Simulation summary

Within r²SCAN+rVV10, orthorhombic perovskite sodium magnesium trifluoride is found to have a calculated bandgap energy of 8.12 eV.
Within r²SCANh, tetragonal Ba₄BiO₂Br in No. 99 is found to have a calculated bandgap energy of 0.48 eV.
Within HSE06, ilmenite AgSbO3 in R-3 is found to have a calculated bandgap energy of 1.82 eV. Measurements on it find an optical gap of 2.5 eV (at room temperature, by spectroscopic ellipsometry, on a pressed pellet).
Within r²SCAN, tetragonal Hf₂Pd₂Sn in No. 127 is found to have a calculated bandgap energy of 0.00 eV.
orthorhombic GdPdGe₂ in No. 63 was studied in r²SCAN, where its calculated bandgap energy equals 0.00 eV.
tetragonal EuBi₂O₄Br in No. 123 was studied in PBE, where its calculated bandgap energy equals 0.15 eV.
orthorhombic SrFe₂OSe₂ in No. 59 was studied in r²SCAN, where its calculated bandgap energy equals 0.26 eV.
Within r²SCAN, Heusler Co₂VSi (ISPIN = 1) is found to have a calculated bandgap energy of 0.00 eV.